Computed values

GaBP2 (P3m1) by MS2 => ΔEf -0.2 eV atom⁻¹
BeCu intermetallic (R-3m) by PET-OMAD-S (machine-learned potential) => Hill shear modulus 68.14 GPa, E_Hill 175.4 GPa, elastic tensor component C11 173.9 GPa, elastic tensor component C12 119.2 GPa, elastic tensor component C44 123.4 GPa, ν (Hill average) 0.287
barium hydride BaH2 (Fm-3m) by DFT-LDA (remark: without LO-TO splitting) => highest optical phonon frequency at Γ 781 cm^-1
AlB3N4 (P-43m), +2.25% shear strain between [110] and [001] by DFT (PBE) => calculated smallest valence-to-conduction band gap at the same k-point 3.459 eV
galena (PbS) (Fm-3m) by DFT (PBEsol) => longitudinal sound velocity vl (polycrystalline) 3.644 km s⁻¹, aggregate shear-wave velocity VS 2.043 km s⁻¹, θD^el 229.4 K [measured: longitudinal speed of sound = 3450 m/s (300 K, ultrasonic pulse-echo), transverse speed of sound = 1910 m/s (NaCl type), Debye temperature = 225 K (cubic NaCl, calorimetric, three-dimensional Debye fit, 50 K to room temperature)]
hexagonal diamond Si (P63/mmc), uniaxially strained by +2.4% along [11-20] by DFT (PBEsol) => calculated VBM–CBM gap 0.0 eV [measured: unstrained Si (4-layer polytype, P63/mmc): band gap = 1.2 eV (optical transmission)]
ordered Ga0.75Al0.25Sb (P-4m2) by DFT (PBEsol) => θD^el 261.6 K
ordered Cd0.5Zn0.5Se (P3m1) by HSE06@PBE => calculated VBM–CBM gap 1.6 eV [measured: Cd0.5Zn0.5Se (alloy, F-43m): band gap = 2.1 eV (experimental value quoted from Adachi's 2009 compilation)]
TiTaW2 (P4mm) by EAM (force field) => Hill shear modulus 98.22 GPa, E_Hill 255.5 GPa, elastic tensor component C11 321.9 GPa, elastic tensor component C12 163.4 GPa, elastic tensor component C13 166.8 GPa, elastic tensor component C33 286.2 GPa
rock-salt CaTe (Fm-3m), at 1 GPa by DFT-LDA => calculated VBM–CBM gap 1.2 eV [measured: CaTe (Fm-3m) at ambient pressure: optical gap = 4.1 eV]
wurtzite GaP (P63mc) by DFT (PBEsol) => volume 20 Å^3/atom [measured: GaP (F-43m): volume = 20.24 Å³/atom (diffraction)]
body-centered tetragonal In, external pressure of 1.5 GPa by DFT (PBE) => volume 26 Å^3/atom [measured: In (I4/mmm) at ambient pressure: volume = 25.49 Å³/atom (diffraction)]